First-principles data

compound, symmetry, method, average volume per atom [Å3/atom], lab value
BiHg2F7, Cm, r2SCAN, 14, -
OsPt₃B, P3̄m1, r2SCAN, 13, -
CaHf₂Ge₂H, P4̄m2, PBE, 20, -
CaRh2P2, I4/mmm, r2SCAN, 16, -
CaHBr, P4/nmm, r2SCAN, 20, volume = 19.62 Å³/atom (diffraction)
BaLaGa, Pmmn, r2SCAN+rVV10, 40, -
YAlSi2, P-3m1, r2SCAN, 20, -
Tm6Cu16Al7, Fm-3m, r2SCAN, 15, -
PbAuBr₃, P2₁/c, r2SCAN+rVV10, 30, -
Ca₂NdMg₄Ge₄, Imm2, r2SCAN, 23, -
Ca₃Ni₇In₂, R3m, r2SCAN, 16, -
Ti4Ga2C3, R-3m, PBEsol, 13, -
spinel Y₂MgTe₄, -, r2SCAN, 35, -
RuAsSe, P2₁/c, r2SCAN+rVV10, 18, -
BaCaSi, P4/nmm, PBE, 34, -
PtZnSi, P4/nmm, r2SCAN, 16, -
NaLiS, P4/nmm, r2SCAN, 17, -
UMoO6, P-1, r2SCAN+rVV10, 14, UMoO6 (P21/c): volume = 16.21 Å³/atom (diffraction)
Ag₂WS₄, I4̄2m, r2SCAN, 26, -
MgGa2GeO6, R3, r2SCAN+rVV10, 10, -
LiMgTa₄O₁₂, I4₁md, r2SCAN, 12, -
TaCo₂Ni, R3̄m, r2SCAN, 12, -
CaLaSi, P6₃/mmc, r2SCAN, 27, -
NiSnGe, R3̄m, r2SCAN, 18, -
NbRuBi, I4/mmm, r2SCAN+rVV10, 22, -
TiWRu₂P₂, P2₁/m, r2SCAN, 14, -
TiWB₄, Immm, r2SCAN, 9, -
Zr₂BBr₂, R3̄m, r2SCAN+D4, 21, -
ScAl₂Te₄, R3̄m, r2SCAN+rVV10, 31, -
1T-SiS2, P-3m1, r2SCAN, 19, SiS2 (I-42d): volume = 21.34 Å³/atom (diffraction)
CaPd6Bi, P4/mmm, r2SCAN, 17, -
Ac₂OsSiAs, P4/nmm, r2SCAN, 28, -